rhombohedral MnCaF2I2 in No. 166; DFT (r2SCAN); magnetization M: 0.83 Bohr magnetons per atom
LaSbFe2O6 in R3; rSCAN; magnetization M: 0.68 Bohr magnetons per atom
orthorhombic hafnium chromium nitride (HfCrN2) in No. 44; DFT (PBE); magnetization M: 0.51 Bohr magnetons per atom
rhombohedral CrBr3; vdW-DF2; magnetization M: 0.75 Bohr magnetons per atom [observed: saturation moment per atom 0.7725 μB (SQUID magnetometry)]
tetragonal intermetallic IrCoAl2 in No. 123; DFT (r2SCAN); magnetization M: 0.10 Bohr magnetons per atom
orthorhombic manganese gallium aluminum boride (Mn4GaAlB4) in No. 65, under biaxial strain of +1% in the (010) plane; DFT (PBEsol); magnetization M: 0.15 Bohr magnetons per atom
orthorhombic intermetallic CoNiCu2 in No. 44; WC; magnetization M: 0.48 Bohr magnetons per atom
tetragonal intermetallic MnFe6Pd in No. 123; DFT (PBEsol); magnetization M: 2.13 Bohr magnetons per atom